DFT results

Cu5O2(SeO3)2Cl2 in P2_1/c, no. 14 was studied in r2SCAN meta-GGA, where its average volume per atom equals 14 Å³ per atom. Experiment gives it a volume of 14.04 Å³/atom (diffraction).
α-Cu3(AsO4)2 in P2_1/c, no. 14 was studied in r²SCAN+U, where its average volume per atom equals 11 Å³ per atom. In the lab, it shows a volume of 11.37 Å³/atom (diffraction).
CaGa2O4 in Fd-3m, no. 227 was studied in r2SCAN meta-GGA, where its average volume per atom equals 12 Å³ per atom. Experiment gives CaGa2O4 (P21/c) a volume of 13.29 Å³/atom (diffraction).
Within r²SCAN+rVV10, Cs2Np2SnSe6 in C2/m is found to have an average volume per atom of 35 Å³ per atom.
Within r2SCAN meta-GGA, BaZnPuO5 in C2/c, no. 15 is found to have an average volume per atom of 16 Å³ per atom.
Ca2MgBiN in P4/mmm, no. 123 was studied in r2SCAN meta-GGA, where its average volume per atom equals 21 Å³ per atom.
Within r2SCAN meta-GGA, CaIn15Sn4 in P4/mmm, no. 123 is found to have an average volume per atom of 27 Å³ per atom.
Sr5Al2As6 in Pbam, no. 55 was studied in r²SCAN+rVV10, where its average volume per atom equals 27 Å³ per atom.
Ca2Pt4CuP3 in P-4m2, no. 115 was studied in r2SCAN meta-GGA, where its average volume per atom equals 17 Å³ per atom.
CdGa4Bi4S in R3m was studied in r²SCAN+rVV10, where its average volume per atom equals 30 Å³ per atom.
Within r²SCAN+rVV10, RbPdNp2Se4 in Cmcm is found to have an average volume per atom of 27 Å³ per atom.
Bi25TiO39 in P1, no. 1 was studied in r²SCAN+U, where its average volume per atom equals 17 Å³ per atom.
Within r2SCAN meta-GGA, CoNi12Al3 in P4/mmm is found to have an average volume per atom of 11 Å³ per atom.
MnPd6Al in P4/mmm, no. 123 was studied in r2SCAN meta-GGA, where its average volume per atom equals 15 Å³ per atom.
RbCuTiS3 in P21/m was studied in r2SCAN meta-GGA, where its average volume per atom equals 22 Å³ per atom.
Within r2SCAN meta-GGA, YAuZnGa2 in I-4m2 is found to have an average volume per atom of 19 Å³ per atom.
CrFe3P4 in Pm was studied in r2SCAN meta-GGA, where its average volume per atom equals 12 Å³ per atom.
Within r2SCAN meta-GGA, YRhGe in P-62m, no. 189 is found to have an average volume per atom of 19 Å³ per atom.
Ti4Ni2Pt3 in C2/m, no. 12 was studied in r2SCAN meta-GGA, where its average volume per atom equals 14 Å³ per atom.
SmScSe3 in Cmcm, no. 63 was studied in r2SCAN meta-GGA, where its average volume per atom equals 24 Å³ per atom.
CdNp4O12 in C2/m, no. 12 was studied in r²SCAN+U, where its average volume per atom equals 16 Å³ per atom.
RbBi(SO4)2 in R-3 was studied in r2SCAN meta-GGA, where its average volume per atom equals 15 Å³ per atom.
Within r2SCAN meta-GGA, RbGaH2 in Pnma, no. 62 is found to have an average volume per atom of 20 Å³ per atom. As measured, it has a volume of 19.94 Å³/atom (298 K, diffraction).
Ni3VTe4 in P-43m, no. 215 was studied in r2SCAN meta-GGA, where its average volume per atom equals 23 Å³ per atom.